{"compound": "B1 zirconium nitride", "system": "-2.25% biaxial strain parallel to (001), zero out-of-plane strain", "method": "WC", "remark": "without LO-TO splitting", "ω_max(Γ) [cm⁻¹]": 570}
{"compound": "AlNb", "space_group": "#164", "method": "LDA", "electronic density of states near the Fermi level (within about 0.2 eV) [states/eV per atom]": 0.693, "⟨vF⟩ [10⁵ m/s]": 4.137}
{"compound": "platinum (Pt)", "measured": "longitudinal speed of sound 3.96 km/s (298 K), transverse speed of sound 1730 m/s, or 1.73 km/s (293 K), Debye temperature 240 K (calorimetric, low-temperature limit)", "method": "EAM (force field)", "speed of sound (longitudinal, polycrystalline) [km s⁻¹]": 3.776, "isotropic aggregate VS [km s⁻¹]": 1.444, "θD^el [K]": 194.7}
{"compound": "Pb3SrF8", "space_group": "#221", "method": "PBEsol", "shear modulus (VRH average) [GPa]": 26.23, "VRH-averaged elastic modulus E [GPa]": 70.59, "Γ-point frequency of the computational cell's topmost phonon branch [cm⁻¹]": 335.1, "ΔE_mix vs. Fm-3m PbF2 and Fm-3m SrF2 [meV/atom]": -1.599, "Poisson's ratio (Voigt–Reuss–Hill average)": 0.345, "speed of sound (longitudinal, polycrystalline) [km s⁻¹]": 3.956}
{"compound": "bct Sn", "space_group": "I4/mmm", "method": "RPBE", "elastic stiffness c13 [GPa]": 34.42, "elastic stiffness c33 [GPa]": 33.48, "elastic stiffness c44 [GPa]": 12.24, "direction-averaged ωp [eV]": 10.45, "unscreened plasma energy in the basal plane [eV]": 10.57, "Drude plasma energy ħω_p along the c axis [eV]": 10.23}
{"compound": "AuScGe", "space_group": "#186", "system": "+0.5% (0001) biaxial strain", "method": "PBEsol", "direction-averaged ωp [eV]": 1.556, "unscreened plasma energy in the basal plane [eV]": 1.713, "Drude plasma energy ħω_p along the c axis [eV]": 1.178, "direction-averaged resistivity scaling figure of merit (ρ0λ) [10⁻¹⁶ Ω m²]": 71.90, "in-plane ρ0 × λ (⊥ c) [10⁻¹⁶ Ω m²]": 70.03, "product of resistivity and electron mean free path along the c direction [10⁻¹⁶ Ω m²]": 75.96}
{"compound": "L12 Ir3Nb", "method": "PBEsol", "E_form [eV/atom]": -0.6}
{"compound": "antifluorite sodium sulfide", "system": "+2% biaxial strain parallel to (001), zero out-of-plane strain", "method": "HSE06@PBE", "computed band gap [eV]": 3.3}